Simulation summary

trigonal Rb₃Fe₅O₉ [No. 164] / r2SCAN+U / volume: 13.1 A^3/atom
B20 OsSi / PBE / volume: 13.7 A^3/atom [experiment: volume = 13.22 Å³/atom (diffraction)]
LiFePd6 [Fm-3m] / PBE / volume: 14.6 A^3/atom
AlB2-type NbB₂ [No. 191] / PBE / volume: 9.3 A^3/atom
monoclinic ScFe₆Co₆ [No. 12] / PBE / volume: 12.1 A^3/atom
Li4ZnFe3O8 [R-3m] / r²SCAN / volume: 9.0 A^3/atom
orthorhombic Al₂VO₄ [No. 74] / PBE / volume: 10.1 A^3/atom
NdGdO3 [Cmc21] / r²SCAN / volume: 15.2 A^3/atom
tetragonal Ni₂N [No. 123] / r²SCAN / volume: 9.3 A^3/atom
cubic ScHfCu₂ [No. 225] / r²SCAN / volume: 16.8 A^3/atom
monoclinic Ti₄W₃Os₅Si₆ [No. 5] / PBE / volume: 14.5 A^3/atom
BaB2O4 [C2/c] / r²SCAN / volume: 14.1 A^3/atom [experiment: BaB2O4 (R3c): volume = 13.85 Å³/atom (173 K, diffraction)]
orthorhombic Ca₂LaFe₃O₈ [No. 26] / r2SCAN+U / volume: 12.3 A^3/atom
hexagonal Mg₃Au [No. 194] / r²SCAN / volume: 20.0 A^3/atom [experiment: volume = 19.72 Å³/atom (diffraction)]
RbTl4F5 [I4/m] / r²SCAN / volume: 21.8 A^3/atom
monoclinic Cs₃Lu₂Mg₂Cl₁₃ [No. 5] / r2SCAN+rVV10 / volume: 29.2 A^3/atom
orthorhombic CrF₃ [No. 70] / r2SCAN+U / volume: 12.2 A^3/atom
orthorhombic Ba₂SiS₄ [No. 40] / r2SCAN+rVV10 / volume: 28.0 A^3/atom
monoclinic BaLaMgRuO₆ [No. 7] / r²SCAN / volume: 12.7 A^3/atom
Pb2MgTeO6 [C2/m] / r²SCAN / volume: 12.8 A^3/atom [experiment: Pb2MgTeO6 (Fm-3m): volume = 12.72 Å³/atom (diffraction)]
monoclinic NiS₂O₇ [No. 5] / r2SCAN+U / volume: 11.8 A^3/atom
LiNi2ZnH6 [P4/mmm] / r²SCAN / volume: 6.7 A^3/atom
trigonal Cs₂IrF₆ [No. 164] / PBE / volume: 20.3 A^3/atom [experiment: volume = 18.78 Å³/atom (296 K, diffraction)]
CaMgPb [F-43m] / r²SCAN / volume: 31.0 A^3/atom